BaS (R3m) (in the SrS lattice) was studied in PBEsol, where its computed bandgap energy equals 1.8 eV. In experiments on unstrained BaS (Fm-3m), the band gap is 3.88 eV.
Zr2RhZn (Fm-3m) was studied in HSE06, where its elastic stiffness coefficient c44 equals 8.85 GPa, its Poisson's ratio (Voigt–Reuss–Hill average) equals 0.448, its polycrystalline longitudinal sound velocity equals 4.489 km/s, its transverse elastic wave velocity in the polycrystal equals 1.383 km/s and its Debye temperature ΘD from the average sound velocity equals 178.6 K.
Within MACE-MPA-0 (machine-learned potential), FeCoNi2 (P4/mmm) ((001) biaxial strain, ε = +2%) is found to have a ΔE vs. the undeformed cell of 7.598 meV atom⁻¹ and an average in-plane stress (tensile positive) of 5.116 GPa.
ScInS2 (P6_3/mmc) was studied in HSE03, where its computed minimum direct energy gap equals 2.067 eV and its ΔE relative to R3m equals -13.38 meV atom⁻¹.
ordered Hf0.5Ti0.5Ge0.5Si1.5 (C2) was studied in r²SCAN-L (remark: doubtful: it includes the strain energy of another functional's geometry), where its formation energy from the elements equals -0.4 eV atom⁻¹.
ordered CdS0.375Se0.125Te0.5 (P3m1) was studied in Stillinger-Weber (force field), where its elastic stiffness coefficient c44 equals 24.74 GPa, its Poisson's ratio (Voigt–Reuss–Hill average) equals 0.275, its polycrystalline longitudinal sound velocity equals 3.854 km/s, its transverse elastic wave velocity in the polycrystal equals 2.148 km/s and its Debye temperature ΘD from the average sound velocity equals 230.4 K.
Within BEEF-vdW, AgCu2PS4 (Pmn2_1) ([010] axis strained by +2.4%, remaining dimensions unchanged) is found to have a ΔE vs. the undeformed cell of 2.875 meV atom⁻¹ and a σ (uniaxial, tension positive) of 2.094 GPa.
Within PBEsol+D3, ordered Ba0.75Sr0.25O (Cmmm) is found to have a computed bandgap energy of 1.9 eV.
C40 MoSi2 (+3.6% [1-100]/[0001] shear strain) was studied in PBEsol, where its lowest Γ-point phonon frequency excluding acoustic modes (imaginary reported as negative) equals 192.8 cm⁻¹.
Within PBEsol, Ca2AuNi2 (Immm) is found to have a formation energy from the elements of -0.3 eV atom⁻¹.
Within r²SCAN+SOC, Ta4W (R-3m) (in the V4W lattice) is found to have a computed bandgap energy of 0.0 eV.
Within HSE06, LiGaO2 (I-42d) is found to have a computed bandgap energy of 5.1 eV. When LiGaO2 (Pna21) is measured, the band gap is 5.6 eV (powder, optical band gap).
Within HSE06, LiTlS (P4/nmm) (remark: doubtful: it includes the strain energy of another functional's geometry) is found to have a formation energy from the elements of -0.9 eV atom⁻¹.
Within HSE06, LaGaOSeS (P21/m) is found to have a transverse elastic wave velocity in the polycrystal of 2.508 km/s and a Debye temperature ΘD from the average sound velocity of 310.5 K.
WMoRuNi (Pmmm) was studied in HSE06 (remark: without LO-TO splitting), where its maximum zone-center phonon frequency (no LO-TO splitting) equals 248 cm⁻¹.
ScV3O6 (R3) was studied in LDA (remark: doubtful: it includes the strain energy of another functional's geometry), where its formation energy from the elements equals -2.9 eV atom⁻¹.